In₂AlP₃ (indium aluminum phosphide) [Imm2, orthorhombic] / PET-OMAD-S (machine-learned potential) / mean atomic volume: 23.6 Å^3/atom
Ti3V3Al2C4 [P-3m1] / PET-MAD-S 1.6 (machine-learned potential) / mean atomic volume: 11.8 Å^3/atom
ordered In₀.₂₅Ga₀.₂₅Al₀.₅P [Cm, monoclinic], under biaxial strain of -3% in the (001) plane / r2SCAN / mean atomic volume: 20.9 Å^3/atom
TaSbO5 [P4/nmm] / HSE06 / density ρ: 6.490 g/cm3 / avg. NN distance rNN: 1.854 Å / a-axis lattice constant: 7.063 Å / lattice constant c: 3.925 Å / mean distance d_avg of the 4 nearest atoms from the Sb site: 1.854 Å
Li3MoO3F3 [R3] / r2SCAN / density ρ: 3.621 g/cm3 / avg. NN distance rNN: 1.883 Å / a-axis lattice constant: 5.041 Å / lattice constant c: 13.87 Å / mean distance d_avg of the 6 nearest atoms from the Li site: 2.080 Å
Ta3CN2 [Amm2] / LDA / average DOS within approximately ±0.2 eV of the Fermi level: 0.222 states/eV per atom
antiperovskite Ca₃SnO [Pm-3m, cubic] / HSE06 / density ρ: 3.764 g/cm3 / avg. NN distance rNN: 2.614 Å / a-axis lattice constant: 4.827 Å / mean distance d_avg of the 12 nearest atoms from the Sn site: 3.413 Å; vs observed: a = 4.827 Å (single crystal, 295 K, single-crystal X-ray diffraction)
MgO (magnesium oxide) [P3m1, trigonal], in the ZnO lattice / LDA / computed minimum direct band gap: 3.326 eV; vs observed: unstrained MgO (Fm-3m): band gap = 7.8 eV
Ru-Co-Ga compound RuCo₂Ga₃ [P4/mmm, tetragonal] / AM05 / average DOS within approximately ±0.2 eV of the Fermi level: 0.497 states/eV per atom
Co-Ni compound Co₄Ni [Immm, orthorhombic] / PBEsol / mean atomic volume: 10.4 Å^3/atom
Ti5Ir [Cmmm] / PBEsol / formation energy: -0.36 eV/atom
KYF₄ (potassium yttrium fluoride) [P4/mmm, tetragonal] / r2SCAN (remark: doubtful) / hole conductivity effective mass (directional harmonic mean): 2.484 m_e
WTiSiC₃ [P3m1, trigonal] / PBEsol / mean atomic volume: 11.9 Å^3/atom
Zn₄SeS₃Br₄ [P1, triclinic] / r2SCAN / density ρ: 4.139 g/cm3 / avg. NN distance rNN: 2.321 Å / a-axis lattice constant: 6.246 Å / cell parameter along the b axis: 6.627 Å / lattice constant c: 7.681 Å / mean distance d_avg of the 2 nearest atoms from the Br site: 2.477 Å
Rh-In compound RhIn [P6₃/mmc, hexagonal], in the PdIn lattice / HSE06 / computed Eg: 0.00 eV
MgZnO2 [I41/amd], -2.25% biaxial strain in the (001) plane / DSH / computed Eg: 4.85 eV; vs observed: MgZnO2 (alloy, P63mc): band gap = 4.5 eV (film)
TaV₂Ge₆ (tantalum vanadium germanide) [C222, orthorhombic] / PET-OMat-S (machine-learned potential) / G_VRH: 88.85 GPa / VRH-averaged elastic modulus E: 220.3 GPa / Poisson's ratio νH in the Hill approximation: 0.240 / polycrystalline longitudinal sound velocity: 5.494 km s⁻¹ / transverse sound velocity vt of the polycrystalline aggregate: 3.215 km s⁻¹ / θD from the mean sound velocity: 426.4 K
cristobalite-type AlPO4 [I-4], -1% biaxial strain in the (001) plane / PET-OMat-S (machine-learned potential) / total energy per atom referenced to zero strain: 0.427 meV/atom / average in-plane normal stress (+ tensile, − compressive): -0.435 GPa
Cd-Rh-Ni-In compound CdRhNiIn [F-43m, cubic] / r2SCAN / formation energy: -0.19 eV/atom
Mg-Y-Li compound Mg₂Y₃Li [P4/mmm, tetragonal] / MACE-MPA-0 (machine-learned potential) / G_VRH: 24.26 GPa / VRH-averaged elastic modulus E: 59.75 GPa / elastic stiffness constant C11: 56.91 GPa / elastic stiffness constant C12: 25.46 GPa / elastic stiffness constant C13: 28.09 GPa / elastic stiffness constant C33: 56.51 GPa
ordered CdS₀.₅Se₀.₂₅Te₀.₂₅ [I-42m, tetragonal] / LDA (remark: without LO-TO splitting) / highest Γ-point phonon frequency: 275 cm⁻¹
ordered In₀.₅Ga₀.₅S₀.₅Se₀.₅ [P3m1, trigonal], (0001) plane strained biaxially by +1.5%, remaining dimensions unchanged / r2SCAN+rVV10 / computed minimum direct band gap: 0.758 eV
Na₂CaPbCl₆ (sodium calcium lead chloride) [R3, rhombohedral] / HSE06+BSE / binding energy Eb of the lowest-energy direct exciton: 1.041 eV / lowest bright exciton energy: 4.363 eV / refractive index at 589 nm including excitonic effects: 1.984
HfZr2MoN4 [P-6m2] / r2SCAN / average DOS within approximately ±0.2 eV of the Fermi level: 0.459 states/eV per atom